First-principles data

orthorhombic silicon monophosphide (space group Cmc21, #36) by MACE-MPA-0 (a learned potential that was trained on PBE), at its own relaxed structure and not DFT's => formation energy -0.17 eV/atom; vs expt.: formation enthalpy -61.9 kJ/mol (298 K)
Ruddlesden-Popper distrontium titanate (space group I4/mmm, #139) by optB88-vdW => formation energy -3.38 eV/atom; vs expt.: formation enthalpy -2288 kJ/mol (298 K, Kubaschewski's thermochemical tables)
Si2Th3 (space group P4/mbm, #127) by hybrid DFT (HSE06) => volume 25.8 Å³/atom; vs expt.: volume 25.50 Å³/atom (diffraction)
rock salt europium(II) telluride (space group Fm-3m, #225) by AM05 => spin moment of Eu 6.80 μB; vs expt.: ordered moment 6.94 μB (NaCl type, for Eu, extrapolated to 0 K)
hexagonal close-packed lutecium by hybrid DFT (HSE06) => net magnetic moment 0.63 μB/atom
lorándite AsS2Tl by revTPSS => formation energy -0.26 eV/atom
platinum (Pt) by DFT (PBEsol) => volume 15.0 Å³/atom; vs expt.: volume 15.08 Å³/atom (diffraction)
cotunnite-type calcium dihydride by PBE0 => volume 11.8 Å³/atom; vs expt.: volume 12.23 Å³/atom (293 K, diffraction)